Relaxed structures from a DFT study of Zn on Si's site in Si2CN4 (Aea2)

They can include metastable forms and reference structures, such as a clean host or a free molecule. Learned potentials proposed many of the starting structures, and made any amorphous part.

A periodic cell (C12N48Si23Zn, net moment 2 μB), relaxed in HSE06:
84
Lattice="10.9346 0 0 5.4673 -6.963 -7.2743 5.4673 6.963 -7.2743" pbc="T T T"
C 16.376 0.026 -14.349
C 10.761 -0.199 -14.223
N 19.303 -1.178 -11.913
N 13.837 -1.148 -11.895
C 13.68 0.037 -11.932
C 19.121 0.008 -11.92
N 13.54 1.232 -11.919
N 18.917 1.186 -11.86
Si 7.728 -4.175 -9.787
Si 13.142 -4.129 -9.71
Si 10.413 -2.785 -9.735
Si 15.837 -2.792 -9.747
Si 16.942 2.798 -9.724
Si 11.461 2.859 -9.717
Si 8.711 4.122 -9.686
Si 14.231 4.177 -9.668
N 10.686 -1.144 -9.454
C 10.914 0.035 -9.496
C 16.465 -0.035 -9.469
N 16.626 1.144 -9.502
N 11.136 1.212 -9.484
N 16.302 -1.226 -9.387
N 17.116 -3.779 -9.095
N 11.632 -3.731 -8.963
N 8.897 -3.205 -8.972
N 14.373 -3.186 -8.958
N 12.969 3.232 -8.963
N 7.505 3.143 -8.945
N 15.721 3.71 -8.948
N 10.231 3.788 -8.947
Si 11.489 -4.126 -7.292
Si 8.771 -2.815 -7.303
Si 14.185 -2.741 -7.275
Si 7.677 2.768 -7.277
Si 13.137 2.849 -7.292
Si 15.934 4.064 -7.272
Si 10.384 4.168 -7.283
Zn 5.792 -4.337 -7.232
N 13.546 -1.164 -7.229
C 13.526 0.029 -7.15
N 11.08 -5.751 -7.067
C 8.208 -0.043 -7.055
N 8.158 1.149 -7.058
N 8.269 -1.246 -7.007
N 13.48 1.224 -7.035
N 10.725 5.805 -7.035
N 15.964 -6.01 -6.898
N 5.592 5.572 -6.931
N 14.38 3.788 -6.564
N 7.593 -3.809 -6.496
N 12.989 -3.771 -6.537
N 10.263 -3.164 -6.537
N 15.65 -2.882 -6.479
N 6.146 2.986 -6.535
N 11.621 3.223 -6.545
N 8.866 3.784 -6.543
Si 13.143 -4.14 -4.866
Si 10.413 -2.789 -4.852
Si 11.477 2.851 -4.877
Si 8.715 4.17 -4.88
Si 14.231 4.169 -4.905
Si 7.68 -4.098 -4.786
Si 4.894 -2.739 -4.833
Si 6.006 2.787 -4.838
N 10.791 -1.152 -4.644
C 10.938 0.037 -4.641
N 11.081 1.229 -4.587
C 5.444 0.018 -4.41
N 5.64 1.2 -4.428
N 5.247 -1.158 -4.311
N 13.027 3.168 -4.173
N 11.621 -3.769 -4.114
N 6.148 -3.735 -4.116
N 3.403 -3.193 -4.071
N 8.902 -3.123 -4.076
N 7.517 3.208 -4.109
N 4.797 3.803 -4.128
N 10.242 3.828 -4.145
C 2.678 -0.031 -2.194
C 8.245 0.026 -2.162
N 2.501 1.16 -2.197
N 7.997 1.196 -2.193
N 2.851 -1.21 -2.136
N 8.494 -1.146 -2.091

A periodic cell (C12N48Si23Zn, charge +2), relaxed in r2SCAN with forces of up to 0.20 eV/Å left:
84
Lattice="10.9346 0 0 5.4673 -6.963 -7.2743 5.4673 6.963 -7.2743" pbc="T T T"
C 16.349 -0.045 -14.481
C 10.583 -0.102 -13.985
N 13.691 1.209 -12.33
C 13.702 0.011 -12.11
N 13.721 -1.167 -11.883
C 19.092 0.002 -11.858
N 18.748 1.16 -11.894
N 19.404 -1.162 -11.764
N 11.746 2.983 -11.188
Si 13.267 -4.199 -9.779
Si 8.838 4.103 -9.77
Si 7.641 -4.217 -9.722
Si 10.411 -2.806 -9.688
Si 15.933 -2.682 -9.718
Si 16.979 2.926 -9.705
Si 14.256 4.141 -9.598
C 16.379 0.124 -9.461
N 16.507 1.32 -9.488
Si 11.567 2.73 -9.521
N 10.606 -1.179 -9.4
N 16.226 -1.071 -9.368
C 10.935 -0.026 -9.31
N 17.059 -3.793 -9.124
N 11.264 1.119 -9.143
N 14.395 -3.149 -8.969
N 7.584 3.206 -8.985
N 8.93 -3.321 -8.928
N 10.31 3.738 -8.934
N 15.802 3.915 -8.903
N 11.837 -3.524 -8.815
N 13.086 3.143 -8.837
Zn 16.001 -4.885 -8.074
Si 13.262 -2.67 -7.791
N 10.973 -5.821 -7.422
Si 8.702 -2.778 -7.329
N 13.24 -1.102 -7.344
Si 7.71 2.831 -7.307
Si 10.429 4.114 -7.259
Si 11.349 -4.238 -7.232
Si 13.209 2.863 -7.155
Si 15.958 4.174 -7.204
N 8.391 -1.175 -7.114
C 8.259 0.025 -7.118
C 13.409 0.079 -7.117
N 8.151 1.215 -7.075
N 10.791 5.746 -6.996
N 13.591 1.226 -6.826
N 5.546 5.716 -6.766
N 15.666 -5.916 -6.591
N 12.881 -3.787 -6.546
N 10.114 -3.294 -6.474
N 6.185 3.079 -6.536
N 11.655 3.185 -6.49
N 8.901 3.804 -6.539
N 14.427 3.846 -6.473
N 6.066 -2.997 -6.376
N 7.266 -3.397 -6.271
Si 13.17 -4.14 -4.884
Si 6.04 2.749 -4.862
Si 8.74 4.182 -4.879
Si 10.411 -2.769 -4.834
Si 11.471 2.878 -4.803
Si 14.259 4.168 -4.799
Si 7.766 -4.2 -4.698
Si 5.197 -2.95 -4.723
N 10.649 -1.112 -4.743
C 10.847 0.078 -4.652
N 5.472 -1.298 -4.576
C 5.601 -0.093 -4.587
N 5.732 1.103 -4.529
N 11.015 1.265 -4.518
N 3.589 -3.291 -4.203
N 11.705 -3.632 -4.097
N 7.562 3.136 -4.13
N 13.038 3.163 -4.121
N 4.846 3.716 -4.057
N 10.262 3.934 -4.13
N 8.953 -3.206 -3.995
N 3.06 -1.216 -2.361
C 2.752 -0.054 -2.272
C 8.249 -0.008 -2.153
N 8.284 -1.2 -2.134
N 2.441 1.104 -2.132
N 8.26 1.213 -2.086

A periodic cell (C12N48Si23Zn, charge +1, net moment 3 μB), relaxed in HSE06:
84
Lattice="10.9346 0 0 5.4673 -6.963 -7.2743 5.4673 6.963 -7.2743" pbc="T T T"
C 16.371 0.032 -14.337
N 13.788 -1.162 -11.923
N 19.334 -1.157 -11.934
C 13.666 0.029 -11.933
C 19.137 0.027 -11.928
N 13.535 1.225 -11.911
N 18.944 1.205 -11.874
Si 7.738 -4.18 -9.79
Si 13.136 -4.132 -9.695
Si 10.409 -2.77 -9.715
Si 15.836 -2.811 -9.747
Si 16.954 2.761 -9.738
Si 11.45 2.865 -9.711
Si 8.698 4.124 -9.679
Si 14.216 4.18 -9.68
C 16.489 -0.064 -9.458
C 10.911 0.045 -9.47
N 16.649 1.117 -9.48
N 11.148 1.219 -9.459
N 16.326 -1.254 -9.384
N 10.671 -1.131 -9.432
N 17.107 -3.823 -9.104
N 11.625 -3.731 -8.958
N 8.886 -3.197 -8.968
N 12.957 3.256 -8.962
N 15.704 3.658 -8.96
N 14.375 -3.194 -8.948
N 7.498 3.132 -8.938
N 10.22 3.797 -8.946
Si 11.483 -4.123 -7.286
Si 8.77 -2.807 -7.298
Si 14.175 -2.724 -7.274
Si 7.69 2.769 -7.272
Si 13.121 2.859 -7.297
Si 15.893 3.952 -7.301
Si 10.383 4.178 -7.282
N 5.613 5.569 -7.252
Zn 5.822 -4.266 -7.225
N 13.56 -1.141 -7.231
C 13.548 0.052 -7.152
N 11.09 -5.747 -7.048
N 8.245 -1.249 -6.982
C 8.168 -0.048 -7.026
N 8.097 1.143 -7.023
N 13.52 1.249 -7.039
N 10.705 5.813 -7.027
C 5.338 6.736 -7.037
N 16.028 -6.035 -6.86
N 14.373 3.811 -6.56
N 7.599 -3.811 -6.487
N 12.983 -3.752 -6.536
N 10.26 -3.155 -6.533
N 15.637 -2.896 -6.465
N 6.162 3.054 -6.503
N 11.618 3.227 -6.541
N 8.871 3.779 -6.537
Si 13.137 -4.123 -4.868
Si 10.411 -2.783 -4.85
Si 11.475 2.85 -4.876
Si 8.712 4.159 -4.873
Si 14.224 4.18 -4.888
Si 7.676 -4.102 -4.776
Si 4.886 -2.732 -4.816
Si 6.001 2.799 -4.805
N 10.799 -1.155 -4.614
C 10.95 0.034 -4.63
N 11.098 1.226 -4.589
N 5.62 1.209 -4.462
C 5.434 0.025 -4.421
N 5.247 -1.151 -4.305
N 13.02 3.186 -4.169
N 11.61 -3.781 -4.117
N 6.138 -3.74 -4.115
N 3.389 -3.175 -4.066
N 8.893 -3.114 -4.081
N 7.518 3.197 -4.094
N 4.797 3.831 -4.119
N 10.238 3.822 -4.142
C 2.689 -0.037 -2.195
N 2.563 1.16 -2.224
N 7.999 1.187 -2.181
N 2.801 -1.222 -2.101
N 8.561 -1.141 -2.056
C 8.267 0.022 -2.149

A periodic cell (C12N48Si23Zn, charge +4), relaxed in DD-RSH-CAM with forces of up to 0.10 eV/Å left:
84
Lattice="10.9346 0 0 5.4673 -6.963 -7.2743 5.4673 6.963 -7.2743" pbc="T T T"
C 16.408 0.019 -14.305
C 19.117 0.077 -11.956
N 13.523 1.056 -12.007
N 19.36 -1.096 -11.934
N 18.873 1.236 -11.924
C 13.78 -0.05 -11.7
N 14.072 -1.227 -11.391
N 11.608 3.02 -11.291
Si 15.233 -2.093 -10.152
N 10.924 -1.174 -9.755
Si 13.139 -4.143 -9.707
Si 10.498 -2.756 -9.664
Si 16.904 2.959 -9.738
Si 8.74 4.104 -9.704
Si 14.134 4.171 -9.663
Si 11.438 2.772 -9.592
N 16.314 -1.061 -9.486
C 10.984 0.001 -9.53
C 16.464 0.145 -9.518
N 16.622 1.304 -9.501
N 11.068 1.158 -9.297
N 8.958 -3.162 -8.96
N 14.31 -3.01 -9.026
N 11.646 -3.767 -8.926
N 12.938 3.18 -8.897
N 7.451 3.303 -8.943
N 10.214 3.781 -8.916
N 15.661 3.823 -8.942
Zn 6.95 -5.391 -7.981
Si 11.491 -4.143 -7.262
Si 8.729 -2.76 -7.327
Si 14.234 -2.719 -7.348
Si 7.594 2.797 -7.303
N 16.352 -6.073 -7.25
Si 13.042 2.78 -7.232
Si 15.818 4.035 -7.244
Si 10.348 4.18 -7.236
N 6.08 -3.341 -7.109
N 8.317 -1.177 -7.089
C 8.203 0.015 -7.137
N 8.089 1.195 -7.149
N 11.205 -5.78 -7.011
C 13.77 0.016 -6.984
N 13.375 1.131 -6.988
N 10.645 5.826 -7.009
C 5.37 6.691 -6.992
N 14.193 -1.113 -6.936
N 5.329 5.532 -6.654
N 13.039 -3.679 -6.552
N 8.762 3.843 -6.569
N 7.302 -3.678 -6.532
N 10.166 -3.249 -6.522
N 5.04 -3.139 -6.479
N 6.061 2.987 -6.52
N 11.54 3.192 -6.475
N 14.292 3.716 -6.528
Si 14.073 4.26 -4.953
Si 13.117 -4.085 -4.876
Si 10.331 -2.773 -4.866
Si 8.605 4.074 -4.922
Si 7.625 -4.191 -4.781
Si 5.906 2.663 -4.848
Si 11.378 2.825 -4.787
Si 5.008 -2.885 -4.679
N 10.56 -1.116 -4.698
C 10.826 0.041 -4.606
N 5.496 -1.314 -4.519
C 5.542 -0.125 -4.537
N 5.58 1.061 -4.489
N 11.098 1.199 -4.464
N 10.117 3.81 -4.156
N 11.623 -3.646 -4.129
N 3.453 -3.21 -4.099
N 8.847 -3.247 -4.073
N 7.365 3.212 -4.107
N 12.916 3.256 -4.132
N 4.514 3.47 -3.95
Si 3.074 2.764 -2.967
N 2.998 -1.124 -2.383
C 2.892 0.027 -2.367
N 8.305 -1.152 -2.213
C 8.208 0.035 -2.223
N 8.106 1.229 -2.203
N 2.726 1.261 -2.212

A periodic cell (C12N48Si23Zn, charge +3, net moment 1 μB), relaxed in DD-RSH-CAM:
84
Lattice="10.9346 0 0 5.4673 -6.963 -7.2743 5.4673 6.963 -7.2743" pbc="T T T"
C 16.302 0.037 -14.297
N 19.428 -1.097 -11.863
C 19.149 0.064 -11.914
N 18.87 1.214 -11.906
N 13.505 1.021 -11.761
C 13.763 -0.098 -11.574
N 14.073 -1.296 -11.355
Si 15.187 -2.109 -10.117
Si 13.107 -4.163 -9.704
N 10.981 -1.164 -9.711
Si 11.473 2.822 -9.663
Si 16.93 2.948 -9.713
Si 8.748 4.108 -9.711
Si 14.19 4.182 -9.666
Si 10.502 -2.738 -9.631
C 11.025 0.025 -9.565
C 16.428 0.138 -9.478
N 16.639 1.288 -9.504
N 16.225 -1.059 -9.402
N 11.102 1.195 -9.406
N 14.198 -2.98 -9.025
N 11.628 -3.793 -8.914
N 8.986 -3.142 -8.919
N 12.948 3.238 -8.91
N 7.486 3.269 -8.926
N 10.234 3.789 -8.932
N 15.692 3.809 -8.914
N 16.536 -6.239 -7.828
Zn 7.192 -5.303 -7.686
N 16.41 -3.369 -7.438
Si 13.952 -2.664 -7.375
Si 7.609 2.747 -7.284
C 5.481 6.642 -7.286
Si 11.447 -4.143 -7.242
Si 8.781 -2.838 -7.228
Si 13.045 2.885 -7.237
Si 15.853 4.064 -7.227
Si 10.339 4.18 -7.245
C 8.175 -0.051 -7.084
N 8.056 1.139 -7.11
N 11.041 -5.752 -6.98
N 8.285 -1.236 -7.022
C 13.566 0.085 -7
N 13.366 1.243 -7.001
N 10.584 5.834 -7.019
N 13.784 -1.095 -6.945
N 5.36 5.58 -6.699
N 15.631 -3.091 -6.609
N 7.791 -3.984 -6.475
N 12.989 -3.769 -6.538
N 10.338 -3.063 -6.516
N 6.072 2.992 -6.503
N 11.561 3.269 -6.452
N 8.781 3.796 -6.549
N 14.314 3.771 -6.514
Si 13.124 -4.11 -4.859
Si 8.623 4.035 -4.901
Si 14.115 4.26 -4.917
Si 7.756 -4.197 -4.825
Si 5.009 -2.894 -4.762
Si 10.402 -2.731 -4.835
N 5.418 -1.295 -4.76
Si 5.906 2.662 -4.835
Si 11.413 2.86 -4.763
C 5.501 -0.115 -4.643
C 10.88 0.067 -4.552
N 10.613 -1.092 -4.544
N 5.57 1.059 -4.48
N 11.155 1.228 -4.515
N 6.208 -3.873 -4.096
N 11.666 -3.643 -4.092
N 3.481 -3.239 -4.107
N 7.372 3.174 -4.105
N 12.948 3.274 -4.101
N 10.125 3.782 -4.1
N 8.931 -3.239 -4.042
N 4.541 3.489 -3.932
Si 3.092 2.768 -2.913
N 2.978 -1.14 -2.393
C 2.916 0.023 -2.37
N 8.36 -1.144 -2.194
C 8.239 0.038 -2.202
N 2.826 1.249 -2.218
N 8.101 1.227 -2.174

A periodic cell (C12N48Si23Zn, charge +2), relaxed in DD-RSH-CAM with forces of up to 0.12 eV/Å left:
84
Lattice="10.9346 0 0 5.4673 -6.963 -7.2743 5.4673 6.963 -7.2743" pbc="T T T"
C 16.331 -0.037 -14.463
C 10.6 -0.155 -14.045
N 13.62 1.2 -12.235
C 13.692 0.009 -12.074
N 13.771 -1.16 -11.908
C 19.132 0.018 -11.907
N 18.816 1.17 -11.931
N 19.423 -1.139 -11.839
N 11.749 3.068 -11.161
Si 13.26 -4.209 -9.775
Si 7.636 -4.197 -9.712
Si 10.413 -2.794 -9.672
Si 15.929 -2.706 -9.714
Si 16.983 2.89 -9.695
Si 8.812 4.122 -9.744
Si 14.26 4.126 -9.588
C 16.398 0.089 -9.492
N 16.579 1.263 -9.515
Si 11.542 2.755 -9.515
N 10.639 -1.167 -9.416
N 16.198 -1.086 -9.423
C 10.947 -0.018 -9.356
N 11.261 1.12 -9.24
N 17.052 -3.803 -9.112
N 7.564 3.224 -8.958
N 8.933 -3.308 -8.908
N 14.394 -3.192 -8.948
N 10.276 3.729 -8.907
N 15.777 3.827 -8.881
N 11.843 -3.529 -8.791
N 13.044 3.198 -8.822
Zn 15.874 -4.973 -8.226
Si 13.253 -2.68 -7.788
N 11.006 -5.822 -7.353
N 13.278 -1.111 -7.386
Si 8.723 -2.754 -7.312
Si 7.701 2.825 -7.289
Si 11.353 -4.233 -7.2
C 13.375 0.066 -7.169
Si 13.176 2.867 -7.155
Si 10.404 4.12 -7.243
Si 15.943 4.121 -7.193
N 8.442 -1.151 -7.111
C 8.268 0.031 -7.132
N 8.111 1.199 -7.114
N 10.722 5.767 -7.032
N 13.485 1.21 -6.907
N 5.513 5.66 -6.811
N 15.743 -5.974 -6.681
N 12.871 -3.758 -6.52
N 10.117 -3.291 -6.45
N 6.189 3.073 -6.507
N 11.647 3.226 -6.469
N 8.895 3.777 -6.511
N 14.423 3.783 -6.455
N 6.132 -2.942 -6.328
N 7.28 -3.363 -6.231
Si 13.183 -4.129 -4.866
Si 8.736 4.175 -4.864
Si 10.421 -2.771 -4.811
Si 6.027 2.764 -4.837
Si 11.473 2.874 -4.794
Si 14.252 4.174 -4.8
Si 7.755 -4.189 -4.659
Si 5.197 -2.887 -4.69
N 10.666 -1.113 -4.713
C 10.882 0.063 -4.654
N 5.43 -1.239 -4.564
C 5.583 -0.053 -4.555
N 11.075 1.235 -4.56
N 5.742 1.123 -4.494
N 3.593 -3.271 -4.176
N 11.71 -3.644 -4.079
N 7.538 3.168 -4.106
N 13.021 3.207 -4.101
N 10.237 3.877 -4.109
N 8.967 -3.218 -3.975
N 4.825 3.721 -4.034
N 3.04 -1.194 -2.347
C 2.759 -0.036 -2.287
N 8.372 -1.182 -2.153
C 8.301 -0.01 -2.174
N 2.477 1.118 -2.192
N 8.296 1.204 -2.125

A periodic cell (C12N48Si23Zn, net moment 2 μB), relaxed in DD-RSH-CAM:
84
Lattice="10.9346 0 0 5.4673 -6.963 -7.2743 5.4673 6.963 -7.2743" pbc="T T T"
C 16.375 0.028 -14.357
C 10.803 -0.247 -14.27
N 13.792 -1.146 -11.955
N 19.382 -1.149 -11.974
C 13.649 0.033 -11.959
C 19.147 0.022 -11.957
N 13.491 1.22 -11.946
N 18.922 1.188 -11.908
Si 7.665 -4.155 -9.746
Si 13.153 -4.12 -9.679
Si 15.889 -2.865 -9.715
Si 10.407 -2.793 -9.704
Si 16.945 2.757 -9.721
Si 11.446 2.858 -9.694
Si 8.693 4.145 -9.661
Si 14.217 4.177 -9.658
N 16.205 -1.211 -9.47
N 10.682 -1.137 -9.471
C 10.927 0.03 -9.5
C 16.418 -0.047 -9.51
N 16.632 1.129 -9.51
N 11.17 1.198 -9.491
N 17.084 -3.869 -9.144
N 8.907 -3.205 -8.952
N 11.64 -3.727 -8.94
N 14.381 -3.203 -8.926
N 7.483 3.164 -8.918
N 12.945 3.268 -8.939
N 15.696 3.656 -8.936
N 10.208 3.766 -8.921
Zn 5.819 -4.231 -7.295
Si 11.482 -4.124 -7.273
Si 8.789 -2.792 -7.303
Si 14.173 -2.734 -7.264
Si 7.685 2.778 -7.265
Si 13.108 2.854 -7.277
Si 15.885 3.926 -7.282
Si 10.379 4.173 -7.266
N 13.59 -1.136 -7.221
C 13.539 0.047 -7.156
N 5.577 5.553 -7.218
N 11.119 -5.762 -7.067
N 8.085 1.149 -7.052
N 13.472 1.237 -7.061
N 10.69 5.82 -7.056
N 8.305 -1.221 -7
C 8.193 -0.032 -7.05
N 5.134 -6.057 -6.807
N 7.604 -3.759 -6.455
N 12.968 -3.741 -6.513
N 10.256 -3.177 -6.513
N 6.17 3.065 -6.483
N 11.622 3.252 -6.516
N 8.871 3.773 -6.521
N 14.377 3.77 -6.533
N 15.605 -2.929 -6.434
Si 13.138 -4.124 -4.853
Si 8.72 4.165 -4.857
Si 14.222 4.164 -4.867
Si 7.676 -4.099 -4.755
Si 10.415 -2.786 -4.837
Si 4.873 -2.742 -4.805
Si 6.011 2.794 -4.792
Si 11.468 2.859 -4.847
C 10.944 0.032 -4.664
N 11.12 1.209 -4.659
N 10.762 -1.149 -4.634
N 5.663 1.19 -4.489
C 5.44 0.02 -4.446
N 5.222 -1.143 -4.341
N 11.624 -3.76 -4.093
N 6.148 -3.715 -4.088
N 7.512 3.221 -4.075
N 13.011 3.207 -4.15
N 4.794 3.801 -4.104
N 10.223 3.816 -4.134
N 3.399 -3.206 -4.034
N 8.91 -3.147 -4.049
N 2.645 1.176 -2.26
C 2.747 -0.009 -2.219
C 8.26 0.024 -2.172
N 7.984 1.179 -2.207
N 2.848 -1.196 -2.126
N 8.553 -1.135 -2.086

A periodic cell (C12N48Si23Zn, charge +2), relaxed in r2SCAN with forces of up to 0.17 eV/Å left:
84
Lattice="10.9346 0 0 5.4673 -6.963 -7.2743 5.4673 6.963 -7.2743" pbc="T T T"
C 16.347 -0.045 -14.49
C 10.574 -0.089 -13.973
N 13.707 1.213 -12.35
C 13.706 0.016 -12.116
N 13.712 -1.161 -11.877
C 19.083 -0.004 -11.853
N 18.723 1.15 -11.89
N 19.409 -1.165 -11.756
N 11.753 2.978 -11.183
Si 13.272 -4.2 -9.783
Si 8.84 4.1 -9.771
Si 7.637 -4.22 -9.722
Si 10.416 -2.808 -9.685
Si 15.933 -2.676 -9.718
Si 16.975 2.932 -9.703
Si 14.258 4.146 -9.6
C 16.375 0.131 -9.459
N 16.488 1.329 -9.484
Si 11.576 2.727 -9.515
N 10.601 -1.178 -9.403
N 16.236 -1.067 -9.367
C 10.939 -0.027 -9.306
N 17.056 -3.789 -9.125
N 11.275 1.115 -9.132
N 14.396 -3.149 -8.966
N 7.583 3.208 -8.986
N 8.933 -3.327 -8.93
N 10.314 3.736 -8.936
N 15.804 3.928 -8.899
N 11.843 -3.52 -8.812
N 13.095 3.144 -8.833
Zn 16.023 -4.859 -8.027
Si 13.262 -2.67 -7.787
N 10.966 -5.822 -7.446
Si 8.7 -2.783 -7.331
N 13.234 -1.103 -7.34
Si 7.712 2.833 -7.308
Si 10.431 4.114 -7.26
Si 11.349 -4.242 -7.232
Si 13.211 2.862 -7.151
Si 15.961 4.186 -7.201
N 8.377 -1.18 -7.12
C 8.25 0.022 -7.119
C 13.408 0.078 -7.113
N 8.147 1.213 -7.074
N 10.798 5.746 -6.994
N 13.597 1.225 -6.823
N 5.54 5.732 -6.77
N 15.649 -5.904 -6.568
N 12.881 -3.793 -6.547
N 10.114 -3.296 -6.475
N 6.19 3.09 -6.533
N 11.655 3.186 -6.49
N 8.902 3.808 -6.537
N 14.43 3.848 -6.474
N 6.062 -3.029 -6.377
N 7.271 -3.407 -6.271
Si 13.167 -4.147 -4.884
Si 6.041 2.745 -4.862
Si 8.741 4.188 -4.876
Si 10.415 -2.765 -4.836
N 10.648 -1.107 -4.753
Si 11.473 2.88 -4.802
Si 14.262 4.166 -4.8
Si 7.774 -4.201 -4.697
Si 5.2 -2.965 -4.726
C 10.843 0.083 -4.653
N 5.471 -1.31 -4.601
C 5.603 -0.104 -4.606
N 5.736 1.092 -4.549
N 11.005 1.27 -4.512
N 3.594 -3.308 -4.201
N 11.707 -3.625 -4.095
N 7.563 3.135 -4.133
N 13.043 3.158 -4.122
N 4.847 3.711 -4.053
N 10.266 3.941 -4.131
N 8.96 -3.208 -3.995
N 3.067 -1.216 -2.375
C 2.749 -0.057 -2.276
C 8.244 -0.008 -2.157
N 8.265 -1.202 -2.144
N 2.43 1.099 -2.128
N 8.258 1.212 -2.089

A periodic cell (C12N48Si23Zn, charge -4), relaxed in r2SCAN with forces of up to 0.14 eV/Å left:
84
Lattice="10.9346 0 0 5.4673 -6.963 -7.2743 5.4673 6.963 -7.2743" pbc="T T T"
C 10.751 -0.099 -14.053
N 19.321 -1.199 -11.926
C 19.108 -0.011 -11.906
N 13.817 -1.122 -11.824
C 13.669 0.081 -11.823
N 18.885 1.169 -11.799
N 13.516 1.275 -11.737
Si 7.664 -4.156 -9.732
Si 13.148 -4.218 -9.668
Si 15.889 -2.871 -9.707
Si 10.396 -2.802 -9.723
Si 16.888 2.836 -9.678
Si 11.478 2.86 -9.726
Si 8.713 4.107 -9.677
N 10.621 -1.134 -9.563
C 10.875 0.04 -9.561
Si 14.141 4.337 -9.615
C 16.358 0.002 -9.454
N 11.107 1.219 -9.508
N 16.221 -1.194 -9.446
N 16.487 1.207 -9.401
N 17.083 -3.871 -9.13
N 11.654 -3.638 -8.969
N 8.898 -3.199 -8.966
N 14.375 -3.205 -8.956
N 12.999 3.131 -8.975
N 10.213 3.727 -8.955
N 7.491 3.144 -8.934
N 15.713 3.852 -8.938
N 11.295 5.73 -7.449
N 11.295 -5.886 -7.273
Si 11.527 -4.25 -7.339
Si 8.782 -2.883 -7.263
Si 14.17 -2.764 -7.287
N 13.468 -1.188 -7.286
Si 7.745 2.839 -7.258
Si 13.132 2.831 -7.294
Si 15.926 4.137 -7.257
Si 10.531 4.299 -7.337
Zn 5.881 -4.225 -7.235
C 13.49 0.007 -7.151
N 8.536 -1.173 -7.082
C 8.371 0.02 -7.068
N 8.232 1.226 -7.009
N 13.489 1.203 -6.967
N 5.511 5.649 -6.818
N 5.118 -5.889 -6.653
N 8.928 3.92 -6.566
N 7.626 -3.768 -6.471
N 13.002 -3.781 -6.511
N 10.317 -3.242 -6.534
N 15.629 -2.799 -6.482
N 6.187 3.071 -6.539
N 11.621 3.179 -6.536
N 14.393 3.749 -6.548
Si 13.117 -4.148 -4.852
Si 10.402 -2.818 -4.861
Si 11.471 2.855 -4.863
Si 14.233 4.128 -4.891
Si 8.747 4.217 -4.87
Si 7.691 -4.038 -4.837
Si 4.882 -2.734 -4.837
Si 6.056 2.816 -4.846
N 10.862 -1.184 -4.666
C 10.958 0.019 -4.652
N 11.074 1.219 -4.604
N 5.677 1.204 -4.528
C 5.436 0.028 -4.433
N 5.174 -1.138 -4.276
N 13.028 3.156 -4.159
N 11.604 -3.783 -4.079
N 6.147 -3.697 -4.112
N 3.394 -3.211 -4.067
N 7.563 3.189 -4.109
N 4.81 3.783 -4.129
N 10.264 3.861 -4.146
N 8.892 -3.052 -4.044
N 2.658 1.169 -2.27
C 2.755 -0.029 -2.214
N 2.844 -1.232 -2.122
N 7.891 1.147 -2.082
N 8.173 -1.143 -1.891
C 7.565 -0.016 -1.579
C 6.298 -0.05 -0.488
